{"compound": "IrRbCs2O6", "space_group": "#225", "method": "MACE-MPA-0+D3(BJ) (machine-learned potential)", "ΔEf [eV atom⁻¹]": -1.22}
{"compound": "ZnCu2GeTe4", "space_group": "#82", "system": "(110) in-plane biaxial strain of +0.5%", "method": "DFT-PBEsol", "strain energy [meV per atom]": 0.403, "avg. in-plane stress (+ = tension) [GPa]": 0.492}
{"compound": "Ga2CuPd", "space_group": "#225", "method": "RPA@r2SCAN", "ΔEf [eV atom⁻¹]": -0.34}
{"compound": "LiSbF6", "space_group": "Fm-3m", "method": "DFT-PBEsol", "remark": "doubtful", "hole effective mass (harmonic mean over directions) [m_0]": 3.155}
{"compound": "In4GaAs2P3", "space_group": "R3m", "method": "DFT-PBEsol", "shear modulus (VRH average) [GPa]": 30.79, "E_Hill [GPa]": 79.51, "elastic stiffness c11 [GPa]": 108.6, "elastic stiffness c12 [GPa]": 43.16, "elastic stiffness c13 [GPa]": 36.25, "elastic stiffness c33 [GPa]": 122.8}
{"compound": "Gd2Si2O7", "space_group": "#12", "system": "(100) plane strained biaxially by +1.5%, remaining dimensions unchanged", "method": "DD-RSH-CAM", "calculated band gap [eV]": 8.10}
{"compound": "Zn3N2", "space_group": "P63/mmc", "measured": "Zn3N2 (cubic anti-bixbyite, Ia-3): band gap 1.15 eV (film, optical transmittance and reflectance)", "method": "r2SCAN50", "calculated smallest direct gap [eV]": 3.378}
{"compound": "TlLiKSb", "space_group": "#160", "method": "DFT-PBEsol", "lowest optical-branch frequency at the BZ center (negative for an imaginary mode) [cm^-1]": 74.96, "directionally averaged lattice thermal conductivity κL at 300 K [W/mK]": 0.592, "300 K lattice thermal conductivity (LTC) transverse to the c axis [W/mK]": 0.709, "lattice contribution to the c-axis thermal conductivity at 300 K [W/mK]": 0.359, "directionally averaged lattice thermal conductivity at 300 K without isotope scattering [W/mK]": 0.595}
{"compound": "Ga2InB2As5", "space_group": "#160", "method": "DFT-HSE06", "mean atomic volume [Å³/atom]": 20.1}
{"compound": "AlTiIrTa", "space_group": "#216", "method": "MACE-MPA-0 (machine-learned potential)", "remark": "not the ground state", "polycrystalline longitudinal elastic wave velocity vl [km s⁻¹]": 4.961, "speed of sound (shear waves, polycrystal) [km s⁻¹]": 2.170, "Debye temperature ΘD from the average sound velocity [K]": 292.4}
{"compound": "BaFrF3", "space_group": "#161", "method": "DFT-HSE06", "ΔEf [eV atom⁻¹]": -3.43}
{"compound": "In3Ga2AsSb4", "space_group": "R3m", "method": "DFT-HSE06", "ΔEf [eV atom⁻¹]": -0.24}
{"compound": "CdS", "space_group": "R3m", "measured": "CdS (P63mc): electronic permittivity 5.26, refractive index 2.32", "method": "DFT-r2SCAN", "lowest optical-branch frequency at the BZ center (negative for an imaginary mode) [cm^-1]": 38.56, "relative permittivity εr (electronic contribution, averaged over directions)": 5.433, "static refractive index n(0) averaged over directions": 2.331}
{"compound": "Zr6C2B", "space_group": "P-31m", "method": "HSE12s", "mean atomic volume [Å³/atom]": 17.8}
{"compound": "ZrInSn2", "space_group": "P4/mmm", "method": "PET-OMAD-S (machine-learned potential)", "remark": "without LO-TO splitting", "top zone-centre optical mode [cm^-1]": 161}
{"compound": "LaSeO3F", "space_group": "#2", "method": "DFT-r2SCAN", "calculated band gap [eV]": 4.63}